{"formula": "linzhiite (iron disilicide)", "experimental value": "volume 12.47 Å³/atom (diffraction)", "xc": "r2SCAN+rVV10", "average volume per atom [A^3/atom]": 12.2}
{"formula": "AlPt2Y3Mg3", "sg": "P31m", "xc": "rev-vdW-DF2", "density of states within about 0.4 eV of the Fermi energy [states/eV per atom]": 0.698}
{"formula": "Zr2MnIn2S6", "sg": "C2/m", "case": "neutral Cu interstitial defect, relative to the pure elements, supercell of 33 atoms", "xc": "r²SCAN", "remark": "not the ground state", "E_f [eV]": 1.05}
{"formula": "tritin tetroxide", "sg": "P21/c", "case": "2D form, 1L nanosheet", "xc": "HSE06+D3", "E_vac − E_CBM [eV]": 2.11}
{"formula": "Sc3SiN", "case": "(100) surface slab, around 9 Å in thickness, indices relative to the ordered structure's axes, outermost Sc exchanged for Lu", "xc": "HSE", "density of states within about 0.2 eV of the Fermi energy [states/eV per atom]": 0.626}
{"formula": "ordered PdBiTe0.5Se0.5", "sg": "P21", "xc": "LDA", "density of states within about 0.4 eV of the Fermi energy [states/eV per atom]": 0.428}
{"formula": "Fr2PdH6", "sg": "Fm-3m", "xc": "GGA-PBEsol", "ΔE_f [eV/atom]": -0.25}
{"formula": "HfZrAuAg", "sg": "P4mm", "case": "(110) surface, 4.9 Å film", "xc": "HSE", "density of states within about 0.2 eV of the Fermi energy [states/eV per atom]": 0.706}